DFT results

r²SCAN gives Ga1 Ge1 I3 Zn2 (No. 25) a bulk modulus of 23 GPa.

r²SCAN+rVV10 gives Ge1 Sn2 Te3 (No. 156) a bulk modulus of 36 GPa.

r²SCAN gives Cu1 In1 S1 Se1 (No. 24) a bulk modulus of 67 GPa.

r²SCAN+rVV10 predicts that Cd4 Mg2 Na1 Te8 Y1 (No. 164) has a bulk modulus of 38 GPa.

GGA-PBEsol gives Fe1 Sb2 (No. 58) a bulk modulus of 120 GPa. In the lab, it shows a bulk modulus of 84 GPa (orthorhombic marcasite-type, high-pressure compression experiment).

r²SCAN predicts that C2 Mo3 (No. 167) has a bulk modulus of 312 GPa.

r²SCAN+rVV10 predicts that Li3 Ta1 Te4 (No. 215) has a bulk modulus of 9 GPa.

r²SCAN predicts that nickeline (NiAs) (No. 194) has a bulk modulus of 149 GPa.

r²SCAN+rVV10 predicts that ZnSnO2 (Pnnm) has a bulk modulus of 42 GPa.

r²SCAN predicts that matlockite-type PbBrF has a bulk modulus of 39 GPa.

r²SCAN gives C3 Sr2 (No. 220) a bulk modulus of 59 GPa.

r²SCAN predicts that Cu1 K1 S2 (No. 127) has a bulk modulus of 31 GPa.

r²SCAN predicts that B2 C14 Ca1 (No. 42) has a bulk modulus of 111 GPa.

r²SCAN gives ordered Ge₀.₁₂₅Si₀.₈₇₅O₂ (No. 152) a bulk modulus of 40 GPa.

r²SCAN+rVV10 predicts that Al38 Cd1 Sb40 Ti1 (No. 81) has a bulk modulus of 57 GPa.

r²SCAN predicts that BaZrTeO6 (P312) has a bulk modulus of 89 GPa.